Simulation summary

monoclinic ZnGa2Te2Se2 in #5
functional: N12
transverse speed of sound in a polycrystal: 2.049 km/s
elastic Debye temperature: 225.1 K

tetragonal Cu4SnTe4 in #121
functional: DFT-r2SCAN
lowest optical phonon at the zone centre (negative if imaginary): 32.07 cm⁻¹

trigonal NaHf2N3 in #164, +1% (0001) biaxial strain, out-of-plane dimension fixed
functional: PET-MAD-S 1.6 (machine-learned potential)
lowest optical phonon at the zone centre (negative if imaginary): 66.18 cm⁻¹

monoclinic Mg4Se3Te in #8, uniaxial [010] strain of -0.5%
functional: DFT-PBEsol
energy relative to the unstrained cell: 0.091 meV/atom
uniaxial stress, positive in tension: -0.196 GPa

CaZnGa3 in I-4m2
functional: DFT-PBEsol
volume: 18.7 Å³ per atom

tetragonal Cd2ZnSe2Te in #119
functional: DFT-HSE06
electron effective mass: 0.11 electron masses

hexagonal Hf6PtAl2 in #189, (11-20) biaxial strain, ε = -3%
functional: SevenNet-0 (machine-learned potential)
remark: without LO-TO splitting
highest zone-center phonon: 243 cm⁻¹

MgSb2O6 in C2/m
functional: DFT (LDA)
calculated band gap: 0.99 eV
measured: MgSb2O6 (P42/mnm): optical gap = 4.3 eV (powder, optical)

trigonal InGaSeTe in #156, (0001) biaxial strain, ε = -1.5%
functional: MACE-MPA-0+D3(BJ) (machine-learned potential)
lowest optical phonon at the zone centre (negative if imaginary): 17.03 cm⁻¹

rhombohedral SiGe8C in #160
functional: PET-OMAD-S (machine-learned potential)
formation energy: 0.26 eV per atom

trigonal Ba2PbS3 in #164
functional: DFT (LDA)
electron effective mass: 0.32 electron masses

cubic AgCu in #221, same cell size and shape as PdCu
functional: DFT-PBEsol
remark: doubtful
mean Fermi velocity: 11.16 10⁵ m/s

tetragonal Rh2PtAl in #123
functional: DFT-PBEsol
formation energy: -0.55 eV per atom

hexagonal NbZn2 in #191
functional: DFT-r2SCAN
resistivity from phonons at 300 K (in the basal plane): 65.22 μΩ cm
resistivity from phonons at 300 K (along c): 17.07 μΩ cm
electron-phonon coupling constant λ: 0.271
electrons' mean free path at 300 K: 8.419 nm

monoclinic Ti4MoWC4 in #6, (001) biaxial strain, ε = +0.75%
functional: DFT-HSE06
volume: 11.5 Å³ per atom

cubic LiYC in #216
functional: DFT-r2SCAN
mean lattice thermal conductivity at 300 K: 32.40 W/(m K)
mean lattice thermal conductivity at 300 K with a single isotope of each element: 32.90 W/(m K)